DFT results

TaBS (P3̄m1); r2SCAN+rVV10; E_f: -1.04 eV atom⁻¹
NaLiO (P4/nmm); DFT (r2SCAN); E_f: -1.66 eV atom⁻¹
Cs2O (Pbcn); DFT-PBE; atomic volume: 34.5 A^3/atom; vs expt.: Cs2O (R-3m): volume = 33.10 Å³/atom (diffraction)
MoIr3 (P63/mmc); DFT (r2SCAN); density ρ: 19.42 g cm⁻³; signed distance to the hull of all other phases (positive above): -68 meV/atom; cohesion energy: 7.11 eV atom⁻¹; Fermi-level density of states: 0.53 per eV per atom